Simulation summary

[r2SCAN0] yttrium dialuminide (Fd-3m): lattice constant a = 7.846 Å; vs experiment: a = 7.861 Å (Cu2Mg type)
[optB86b-vdW] TiMn2 (P63/mmc): lattice constant a = 4.693 Å, c = 7.763 Å; vs experiment: a = 4.831, c = 7.939 Å (MgZn2 type, X-ray diffraction)
[rev-vdW-DF2] O11Pr2Te4 (C2/c): lattice constant a = 12.737 Å, lattice constant b = 5.257 Å, c = 16.381 Å, lattice parameter β = 106.29 °
[revPBE] YGa (Cmcm): lattice constant a = 4.373 Å, lattice constant b = 10.989 Å, c = 4.101 Å; vs experiment: a = 4.302, b = 10.86, c = 4.073 Å (diffraction, on the paper's own axes)
[RPBE] hexagonal chromium(I) hydride (P63/mmc): lattice constant a = 2.690 Å, c = 4.371 Å; vs experiment: a = 2.727 Å (hcp)
[OFR2] hcp cobalt metal: lattice constant a = 2.458 Å, c = 3.976 Å; vs experiment: a = 2.507, c = 4.072 Å (hcp, 298 K)
[HSE06] LaRh (Cmcm): lattice constant a = 3.948 Å, lattice constant b = 10.769 Å, c = 4.378 Å
[HSE06] Ca2MgSi2O7 (P-421m): lattice constant a = 7.834 Å, c = 5.006 Å; vs experiment: a = 7.843, c = 5.01 Å (melilite, 298 K, X-ray diffraction)